First-principles data

BaPb3 (space group R-3m), -1.6% biaxial strain in the (0001) plane; PET-OMat-S (machine-learned potential); volume: 34.2 Å³/atom
Y4As3P (space group Pm-3m); TM; volume: 23.7 Å³/atom
Ga3AlN3P (space group Ima2); r2SCAN; volume: 13.2 Å³/atom
B1 yttrium monosulphide; SOGGA11; volume: 20.9 Å³/atom [experimental value: volume 20.65 Å³/atom (diffraction)]
RbKPb2As2 (space group P3m1); PBEsol; volume: 33.5 Å³/atom
PbZnTe2 (space group R-3m), at 0.5 GPa; PBEsol; volume: 27.2 Å³/atom
Fe2RuAl3 (space group P4/mmm); PBEsol (remark: doubtful: it relaxed to a cell whose proportions differ from the given one's by over 8%); volume: 12.1 Å³/atom
Mg2SiO4 (space group P-3m1), -1.6% biaxial strain in the (0001) plane; r2SCAN; volume: 10.1 Å³/atom [experimental value: unstrained Mg2SiO4 (Pnma): volume 10.33 Å³/atom (298 K, diffraction)]